{"formula": "NbSiC2", "sg": "P6_3mc", "case": "(11-20) surface plane, film thickness 6.4 Å", "xc": "GGA-PBEsol", "ionization potential [eV]": 4.18}
{"formula": "NiRu", "sg": "P4/mmm", "case": "(101) surface, 10.5 Å film", "xc": "GGA-PBEsol", "average nearest-neighbor distance [Å]": 2.498, "separation of the film's two opposite outermost atomic planes [Å]": 8.295, "shortest nearest-neighbor distance [Å]": 2.456}
{"formula": "ordered In0.4Ga0.4Al0.2P", "sg": "Cm", "case": "neutral gallium-on-phosphorus antisite (Ga_P) (next to 2 Al, 1 Ga and 1 In), supercell size: 30 atoms", "xc": "GGA-PBEsol", "average outward displacement of the defect's nearest neighbors [Å]": 0.069, "max. displacement of host atoms [Å]": 0.141}
{"formula": "ordered Hf0.5Ti0.5Si2", "sg": "F222", "case": "tantalum atom occupying a hafnium lattice site (Ta_Hf), substituted fraction x = 1/6", "xc": "GGA-PBE", "density of electronic states g(E) within roughly 0.4 eV on either side of the Fermi level [states/eV per atom]": 0.310}
{"formula": "TiPBr", "sg": "P3m1", "case": "atomically thin sheet, 3L", "xc": "r²SCAN+D3(BJ)", "average nearest-neighbor distance [Å]": 2.492, "z_max − z_min of the atomic positions [Å]": 15.18, "mean interlayer distance [Å]": 6.085}
{"formula": "Ge", "sg": "P4_32_12", "case": "(001) surface plane, 8.9 Å layer with hydrogen surface passivation", "xc": "PBE+rVV10L", "calculated E_gap [eV]": 1.30}
{"formula": "ZrSiN2O", "sg": "Cc", "xc": "MACE-MPA-0 (machine-learned potential)", "G_Hill [GPa]": 38.87, "Hill-averaged Young's modulus [GPa]": 105.3, "highest phonon frequency at q = 0 for the cell used in the calculation [cm-1]": 833.4}
{"formula": "In4AlP4Sb", "sg": "Cm", "case": "(010) surface, 4.2 Å film", "xc": "GGA-PBEsol", "remark": "doubtful: it includes the strain energy of another functional's geometry", "E_surf [J m-2]": 0.55}
{"formula": "AuScGe", "sg": "P6_3mc", "case": "(11-20) surface plane, film thickness 8.7 Å", "xc": "GGA-PBE", "ionization potential [eV]": 4.13}
{"formula": "Si4GeC3", "sg": "Cm", "case": "neutral carbon vacancy defect (v_C) (site 3 of 3), supercell size: 32 atoms", "xc": "GGA-PBE", "average outward displacement of the defect's nearest neighbors [Å]": -0.039, "max. displacement of host atoms [Å]": 0.402}
{"formula": "Pb7La3", "sg": "Cmmm", "case": "(100) surface plane, film thickness 9.5 Å", "xc": "PET-OMat-S (machine-learned potential)", "E_surf [J m-2]": 0.55}
{"formula": "wurtzite CdSe", "sg": "P6_3mc", "case": "(10-10) surface plane, film thickness 11.2 Å", "xc": "GGA-PBE", "ionization potential [eV]": 5.63, "lab value": "CdSe (P63mc): ionisation energy = 6.62 eV (photoemission)"}